DFT results

C5H6IN3O2 (P212121, #19), at 2 GPa; HSE06+D3(BJ); calculated lowest direct band-gap energy E_dir 2.586 eV; vs observed: C5H6IN3O2 (P212121) at ambient pressure: optical gap = 2.53 eV (UV-Vis transmission cutoff)
MgAg2HfSe4 (I-4); PET-OMat-S (machine-learned potential); arithmetic mean of the Voigt and Reuss shear moduli 11.41 GPa; Young's modulus (Voigt–Reuss–Hill average) 31.57 GPa; c11 55.32 GPa; c12 39.59 GPa; c13 40.36 GPa; c33 56.55 GPa
NaLuRhSb (P-42m, #111); mBEEF (remark: doubtful: it includes the strain energy of another functional's geometry); formation energy from the elements -0.48 eV/atom
K2UO4 (I4/mmm, #139); r²SCAN; average volume per atom 17.8 Å³ per atom; vs observed: volume = 17.62 Å³/atom (diffraction)
SrCu2GeSb2 (P-3m1, #164); r²SCAN; c33 63.04 GPa; c44 12.85 GPa; ν_VRH 0.374; polycrystalline longitudinal elastic wave velocity vl 3.514 km/s; transverse sound velocity vt of the polycrystalline aggregate 1.576 km/s; elastic-constant Debye temperature TD 187.0 K
Ba4TeSI2 (P2/m, #10); PBEsol; calculated band gap Eg 0.00 eV
Fe4CoPd3B4 (Amm2, #38); PBEsol; net magnetization 0.80 μ_B/atom
BaSrCl4 (P4/mmm, #123), +0.8% biaxial strain in the (110) plane; PBEsol; average volume per atom 29.9 Å³ per atom